First-principles data

## SnGeO4 (C2/m)
PBE results
computed minimum vertical band gap: 2.180 eV

## orthorhombic sodium tetrafluoroborate, -1% biaxial strain in the (001) plane
PBE results
computed minimum vertical band gap: 8.140 eV

## MgZnSSe (P3m1), +0.8% uniaxial strain along [0001]
PBEsol+SOC results
computed minimum vertical band gap: 1.685 eV

## SnSiO4 (P21), +1% biaxial strain in the (010) plane
r2SCAN results
computed minimum vertical band gap: 3.247 eV

## Ge2ZrSnO6 (I4mm), at 6 GPa
RPBE results
computed minimum vertical band gap: 2.516 eV

## WO3 (P-421m)
PBE results
computed minimum vertical band gap: 1.184 eV
lab value: WO3 (P21/c): smallest direct gap = 3.5 eV (direct optical gap, photoelectrochemical)

## GeS (germanium monosulfide) (R3m)
MS2 results
computed minimum vertical band gap: 0.470 eV
lab value: GeS (Pnma): smallest direct gap = 1.6 eV (single crystal, room-temperature absorption)

## Sc3In2N5 (I4/mmm), +1.5% biaxial strain in the (001) plane
LDA results
computed minimum vertical band gap: 0.324 eV

## ScInAl2N4 (Pm)
PBEsol results
computed minimum vertical band gap: 2.211 eV

## SnGeS4, 2D sheet, -1% uniaxial strain in its plane, at right angles to a shortest lattice vector
HSEsol results
computed minimum vertical band gap: 1.810 eV

## MoSe2, sheet
LDA results
computed minimum vertical band gap: 1.632 eV

## InScSTe2, 2D sheet
LAK results
computed minimum vertical band gap: 1.469 eV